First-principles data

Q: What does DFT-HSE06 give for ordered CaHf0.5Zr0.5O3 [Fm-3m, cubic]?
A: The theoretical band gap is 5.09 eV.

Task: estimate the DFT-HSE06 result for ordered Al0.25In0.75N [Cm, monoclinic] (-2.25% biaxial strain in the (010) plane, other dimensions held).
Answer: theoretical band gap 1.70 eV

Q: What does HSEsol give for ordered Cd0.4Zn0.6Se0.8Te0.2 [Imm2, orthorhombic] (-3% biaxial strain in the (001) plane)?
A: The theoretical band gap is 1.09 eV.

Q: What does HSE06@PBE give for α-cristobalite SiO2 [P41212] (-1% uniaxial strain along [001])?
A: The theoretical band gap is 7.33 eV.
In experiments on unstrained SiO2 (amorphous, fused silica), the band gap is 9.0 eV (298 K).

Q: What does DFT-r2SCAN give for a two-dimensional crystal of TaTeSe (+0.8% uniaxial strain in its plane, at right angles to a shortest lattice vector)?
A: The theoretical band gap is 0.00 eV.

Task: estimate the DFT (LDA) result for Cd2SnO4 [Imma, orthorhombic] (on the lattice of Zn2SnO4).
Answer: theoretical band gap 0.78 eV

Task: estimate the PBE0 result for TiFeCl6 [R3, rhombohedral].
Answer: theoretical band gap 2.54 eV

Q: What does DFT-PBE give for ordered Ga0.25Al0.75As0.75Sb0.25 [Imm2, orthorhombic]?
A: The theoretical band gap is 0.25 eV.

Q: What does DFT-r2SCAN give for CrWFe2Ga4Ge4 [I-42m, tetragonal]?
A: The theoretical band gap is 0.00 eV.

Task: estimate the PBE0@PBE result for Bi3SbSeTe5 [Pm, monoclinic] (-0.8% uniaxial strain along [100]).
Answer: theoretical band gap 1.05 eV

Task: estimate the HSEsol result for La2Y2Lu2O9 [P3m1, trigonal].
Answer: theoretical band gap 5.09 eV

Task: estimate the DFT-PBE result for ordered Zr0.5Ti0.5O2 [Cmmm, orthorhombic] (+2% biaxial strain in the (001) plane).
Answer: theoretical band gap 2.05 eV
Experiment gives unstrained Zr0.5Ti0.5O2 (alloy, Pbcn) a band gap of 3.65 eV (diffuse reflectance at room temperature).

Q: What does PBE+D3 give for In2B3N5 [Imm2, orthorhombic]?
A: The theoretical band gap is 1.20 eV.

Q: What does GW (G0W0@PBEsol) give for GeC7 [P-43m, cubic]?
A: The theoretical band gap is 3.51 eV.

Q: What does BLYP give for MnFePd3Ni3 [Pmmm]?
A: The theoretical band gap is 0.00 eV.

Task: estimate the DFT-PBE result for TiIr3O8 [Cmmm] (+2% uniaxial strain along [001], other dimensions held).
Answer: theoretical band gap 0.00 eV

Task: estimate the r²SCAN+D3(BJ) result for Sb2Te3 [R-3m, rhombohedral] (-0.5% biaxial strain in the (0001) plane).
Answer: theoretical band gap 0.00 eV
In experiments on unstrained Sb2Te3 (R-3m), the band gap is 0.3 eV (300 K).

Task: estimate the GW (G0W0@PBE) result for ordered Hf0.25Ti0.75O2 [P-42m, tetragonal].
Answer: theoretical band gap 3.99 eV

Q: What does HSE06@PBE give for SbAlO3 [P4mm] (at 1 GPa)?
A: The theoretical band gap is 2.15 eV.

Task: estimate the GW (G0W0@PBE) result for Janus SnSSe [P3m1].
Answer: theoretical band gap 1.29 eV
As measured, SnSSe (alloy, P-3m1) has a band gap of 1.59 eV (nanostructure, diffuse reflectance).

Task: estimate the GW (G0W0@PBEsol) result for MgO [P42/mnm, tetragonal] (+2% uniaxial strain along [001], other dimensions held).
Answer: theoretical band gap 5.50 eV
Experiment gives unstrained MgO (rock-salt, Fm-3m) a band gap of 8.0 eV (approximate value).

Task: estimate the DFT-r2SCAN result for ordered RuGe0.25Si0.75 [R3, rhombohedral].
Answer: theoretical band gap 0.24 eV

Q: What does HSE06@PBE give for ordered In0.4Al0.6As [C2, monoclinic]?
A: The theoretical band gap is 1.48 eV.

Task: estimate the DFT-HSE06 result for CuAu-I ordered In0.5Ga0.5As.
Answer: theoretical band gap 0.40 eV
Measurements on In0.5Ga0.5As (alloy) find a band gap of 0.8 eV (polycrystal, 100 K, direct, n = 5e16 to 2.5e18 cm-3, photoconductivity).

Q: What does PBE+D3(BJ) give for SbB7N8 [Cm, monoclinic] (on the lattice of AlB7N8)?
A: The theoretical band gap is 0.00 eV.

Task: estimate the HSE03 result for BaSrZrSnO6 [Pmmm, orthorhombic].
Answer: theoretical band gap 4.99 eV

Q: What does DFT-HSE06 give for ordered Al0.5Ga0.5N [P3m1, trigonal]?
A: The theoretical band gap is 4.01 eV.

Task: estimate the DFT-HSE06 result for PbSn3S4 [R-3m, rhombohedral] (remark: doubtful: the step to a band edge, which was taken from another method's bands, may not hold here).
Answer: theoretical band gap 0.00 eV

Task: estimate the PBE+SOC result for a two-dimensional crystal of HfSnS2Se2.
Answer: theoretical band gap 0.00 eV

Task: estimate the GFN1-xTB (tight binding) result for NbWMo2S8 [Pmm2, orthorhombic] (-3% uniaxial strain along [100]).
Answer: theoretical band gap 0.00 eV

Q: What does HSE06@PBE give for Ga4NPAs2 [I-4, tetragonal] (-1% biaxial strain in the (001) plane)?
A: The theoretical band gap is 1.30 eV.

Task: estimate the PBE0@PBE result for Sr2ZrSnO6 [I4/m, tetragonal].
Answer: theoretical band gap 6.79 eV